{"formula": "Pb3SeTe2", "sg": "Immm", "case": "+1% biaxial strain in the (001) plane", "xc": "BEEF-vdW", "mean atomic volume [Å³/atom]": 35.1}
{"formula": "Ru2NiAl3", "sg": "P4/mmm", "xc": "PET-OMat-S (machine-learned potential)", "remark": "without LO-TO splitting", "top zone-centre optical mode [cm^-1]": 343}
{"formula": "CuLa₂Si", "sg": "Pmmm", "xc": "PBEsol", "average DOS within approximately ±0.2 eV of the Fermi level [states/eV per atom]": 0.791, "Voigt–Reuss–Hill shear modulus [GPa]": 25.09, "polycrystalline Young's modulus (Hill) [GPa]": 66.25, "intraband plasma frequency ω_p (isotropic average) [eV]": 3.836, "mean ρ_0 × λ over crystal directions [10⁻¹⁶ Ω m²]": 16.43, "ν_H": 0.320}
{"formula": "wurtzite InAs", "sg": "P63mc", "case": "-0.8% uniaxial strain along [0001]", "xc": "SCAN0", "computed lowest direct band-gap energy E_dir [eV]": 1.378, "measured": "InAs (wurtzite, P63mc): band gap = 0.48 eV (nanostructure, 10 K, polarized photocurrent spectroscopy)"}